HfZrN2I2, atomically thin sheet | GGA-PBEsol (remark: doubtful) | EA 4.16 eV
molybdic oxide, atomically thin sheet, strained +0.75% along both in-plane axes | GLLB-SC | me* 0.75 mₑ
trigonal Ca3SiS in P3m1, trigonal, under 2 GPa pressure | GGA-PBEsol | mean atomic volume 25.4 Å³/atom
orthorhombic Fe3RhCo2 in Pmma, orthorhombic, +0.8% [001] uniaxial strain | GGA-PBE | longest Co–neighbour distance in the first coordination sphere 2.969 angstrom | average Poisson strain -0.320 %
orthorhombic Zr2MoN3 in Immm, orthorhombic, under 12 GPa pressure | r²SCAN | mean atomic volume 11.0 Å³/atom
orthorhombic BaSrRu2O6 in Imm2, orthorhombic | MACE-MPA-0 (machine-learned potential) | mean atomic volume 13.0 Å³/atom
cubic SrTl in Pm-3m, cubic | r²SCAN (remark: doubtful) | mean atomic volume 33.7 Å³/atom [observed: volume 32.58 Å³/atom (diffraction)]
orthorhombic Pb2SbVO6 in Amm2, orthorhombic, (100) plane strained biaxially by +1.5% | PET-MAD-S 1.6 (machine-learned potential) | mean atomic volume 17.7 Å³/atom
cubic rubidium cadmium trifluoride, +1.5% shear deformation between [001] and [110] | PET-OMat-S (machine-learned potential) | strain energy Es 0.221 meV atom⁻¹ | shear stress σs 0.254 GPa
PbSnMoO6 in P312 | GGA-PBEsol | E_form -1.72 eV/atom
hexagonal palladium silicide, -3% biaxial strain in (0001), no Poisson relaxation | DFT-LDA | calculated energy band gap 0.00 eV [observed: unstrained Pd2Si (P-62m): band gap 0 eV (a metal, no gap)]
CaPbHfTiO6 in Pm, at 12 GPa | HSE (remark: doubtful: the cells may differ in a second way, such as a distortion that only some of them made, so their differences needn't come from the stated change) | calculated energy band gap 3.46 eV